According to r2SCAN+U, BiCrO4F (C2/m, No. 12) has a mass density of 5.10 g cm⁻³ and an E_compound − E_competing phases of -10 meV atom⁻¹.

At the r2SCAN+rVV10 level, chalcopyrite TlCuSe2 shows a shear modulus of 19 GPa and a Young's modulus E of 52 GPa.

According to r2SCAN, harmonic, Al2GeSe (I-42d, No. 122) has a r2SCAN frequency of the lowest optical mode at Γ (negative values denote imaginary frequencies) of 94 cm-1, a largest vibrational wavenumber at the Brillouin-zone centre (r2SCAN, LO shift omitted) of 395 cm-1, a lowest cell-doubling phonon frequency (r2SCAN, negative if imaginary) of 69 cm-1, a wavenumber of the largest imaginary mode at the r²SCAN level (written as negative, 0 if absent) of 0 cm-1, a maximum phonon frequency (r2SCAN) of 414 cm-1 and a mode-averaged phonon frequency ω_avg from the r2SCAN meta-GGA of 218 cm-1.

At the Boltzmann equation in the hybrid HSE06 level, cavoite (CaV3O7) shows a wave-like tunneling fraction of κL at 300 K from the Boltzmann transport equation with HSE06 of 9.07 % and a HSE06 mean relative line width of the phonon modes at 300 K from the Peierls-Boltzmann equation of 1.54 %.

According to r2SCAN, BaGa2SiS6 (100) (P1, No. 1) (remark: may be polar) has a surface formation energy of 0.55 J/m^2.

At the r2SCAN+rVV10 with the gap of HSE06, with independent particles level, SrSiN2 (P21/c) shows a largest principal refractive index in the long-wavelength limit of 2.08 and an E0 (Wemple-DiDomenico model) of 8.9 eV.

At the HSE06 level, La3In2Ga3O12 (Ia-3d, No. 230) shows a computed VBM–CBM gap of 4.57 eV.

According to HSE06, Cu2Al2TeSe3 (C2, No. 5) has a magnetization M of 0.00 μ_B/atom.

According to r2SCAN+rVV10, tetradymite-type Sb2Te2Se has a shear modulus of 20 GPa and a Young's modulus E of 49 GPa.

At the HSE06 level, CdIn4P4Se (R3m, No. 160) shows a computed VBM–CBM gap of 1.25 eV.

According to r2SCAN, CdZnTe2 (I-42d) has a κ_lat along the a axis at 300 K from the phonon Boltzmann equation in r2SCAN of 5.62 W/m-K, a component of the lattice thermal conductivity tensor along b at 300 K (DFT-r2SCAN, BTE) of 5.62 W/m-K, a lattice thermal conductivity along the c axis at 300 K (BTE, r2SCAN) of 5.20 W/m-K, a cutoff MFP giving half of the total lattice thermal conductivity at 300 K by the BTE with the r2SCAN meta-GGA of 157.8 nm, a Tr(κL)/3 of the isotopically pure material at 300 K (BTE, r2SCAN functional) of 5.56 W/m-K and a relative weight of four-phonon processes in the scattering of heat-conducting phonons at 300 K (r2SCAN Boltzmann transport) of 18.9 %. As measured, Cd0.5Zn0.5Te (alloy, F-43m) has a thermal conductivity of 2.473 W/(m K) (295 K, photopyroelectric diffusivity and effusivity).

According to r2SCAN, B19 AuCd (Pmma, No. 51) has a mass density of 13.65 g cm⁻³, an E_compound − E_competing phases of -2 meV atom⁻¹, a cohesive energy of 2.46 eV per atom and a total density of states (TDOS) at EF of 0.25 per eV per atom. When AuCd (trigonal, P31m) is measured, the density is 14.02 g/cm³ (298 K, X-ray density, X-ray diffraction).

At the Boltzmann equation in the hybrid HSE06 level, MnIrO4 (I41md) shows a wave-like tunneling fraction of κL at 300 K from the Boltzmann transport equation with HSE06 of 0.00 % and a HSE06 mean relative line width of the phonon modes at 300 K from the Peierls-Boltzmann equation of 0.50 %.

At the r2SCAN level, SrMg2F6 (11-22) (P-31m, No. 162) shows a surface formation energy of 0.71 J/m^2.

At the r2SCAN+rVV10 level, TmBO3 (Ama2, No. 40) shows a mass density of 6.76 g cm⁻³ and an E_compound − E_competing phases of 94 meV atom⁻¹.

According to r2SCAN, cubic RbClO4 (F-43m, No. 216) has a computed VBM–CBM gap of 6.13 eV.

At the r2SCAN+rVV10 level, ordered In0.5Ga0.5Bi (I-42d, No. 122) shows a shear modulus of 20 GPa and a Young's modulus E of 51 GPa.

At the r2SCAN level, LaAg4Si2 (Cmmm) shows an a* minus b* in the CIE L*a*b* colour space of -1.9.

According to r2SCAN+rVV10, NiPdSi2 (Pmc21, No. 26) has a shear modulus of 79 GPa and a Young's modulus E of 206 GPa.

According to r2SCAN, the (11-20) surface of CdInAsS (R3m) has a surface formation energy of 0.49 J/m^2.

According to a calculation of effective masses (r2SCAN on HSE06's structure, without spin-orbit coupling), Ca4Ta2O9 (P-3c1) has a conduction-band density of states effective mass of 9.96 m_0, a density of states effective mass of holes mdh of 16.39 m_0, an average hole effective mass of 26.81 m_0, a smallest splitting between the lowest and next conduction bands near the conduction band minimum of 0.00 eV, a minimum directional electron effective mass of 3.62 m_0 and a m*e along the heaviest axis of 7.15 m_0.

According to r2SCAN, ordered In0.75Ga0.25P (P-43m, No. 215) has a bulk modulus of 72 GPa.

According to r2SCAN, LaCuOTe (P4/nmm, No. 129) has a r2SCAN high-frequency relative permittivity of 8.05.

At the r2SCAN level, Ti3Si2 (P4/mbm, No. 127) shows an e-ph-limited resistivity at 300 K, minimised over current direction of 21.26 μΩ·cm.

According to r2SCAN, Tl2Nb3Se6 (R32, No. 155) has a bulk modulus of 54 GPa.

At the r2SCAN level, MgFeO4 (Cmcm, No. 63) shows a computed VBM–CBM gap of 1.28 eV.

According to r2SCAN, Tm10Pb4C3 (I4/mmm, No. 139) has a mass density of 10.67 g cm⁻³, an E_compound − E_competing phases of 0 meV atom⁻¹ and a total density of states (TDOS) at EF of 0.36 per eV per atom.

At the G₀W₀@r2SCAN level, HfTeO5 (C2/c, No. 15) (start: r²SCAN, carriers: electrons) shows a G₀W₀ conduction-band effective mass in the light-mass direction of 0.35 m_0, a me* (G0W0, heaviest direction) of 1.17 m_0, an assured DOS mass md* for electrons from G₀W₀ of 0.62 m_0, an electron complexity factor (G0W0) of 1.2 and an assured n-type complexity factor calculated with G0W0 of 1.2.

At the r2SCAN+rVV10 level, Sr3TaAs3O (Pnma, No. 62) shows a volume of 27.6 Å³ per atom. When it is measured, the volume is 27.70 Å³/atom (293 K, diffraction).

According to r2SCAN+rVV10, MnZnGa (P63/mmc, No. 194) has a magnetization M of 0.00 μ_B/atom.

At the r2SCAN level, La3Pd2Sn3 (Cmcm) shows a volume of 26.6 Å³ per atom.

According to HSE06, BeAl2SiN4 (I-42m) has an E_form of -1.36 eV per atom.